First-principles data

Formula & Space group & Case & Functional & Average volume per atom [Å³ per atom] & experimental value \\
\hline
cubic zinc oxide & F$\bar{4}$3m & - & GGA-PBEsol & 12 & ZnO (P63mc): volume 11.80 Å³/atom (diffraction) \\
hexagonal ZrNbN$_{2}$ & P$\bar{6}$m2 & - & PET-MAD-S 1.6 (machine-learned potential) & 11 & - \\
MgZnSSe & P3m1 & -0.5% biaxial strain in the (0001) plane & PET-OMat-S (machine-learned potential) & 23 & - \\
tetragonal rutile tin dioxide & - & -1% (001) biaxial strain & CHGNet 0.3.0 (machine-learned potential) & 12 & unstrained SnO2 (P42/mnm): volume 11.91 Å³/atom (diffraction) \\
BAlP2 & P3m1 & - & GGA-PBEsol & 16 & - \\
anti-NiAs-type niobium nitride & - & +2% (0001) biaxial strain & SevenNet-0 (machine-learned potential) & 11 & unstrained NbN (P63/mmc): volume 10.55 Å³/atom (diffraction) \\
cubic boron phosphide & - & under uniaxial strain of +1% in the [111] direction & PBE+D3(BJ) & 12 & unstrained BP (F-43m): volume 11.77 Å³/atom (diffraction) \\
Ru2AlSi & P4/mmm & - & PET-OMAD-S (machine-learned potential) & 13 & - \\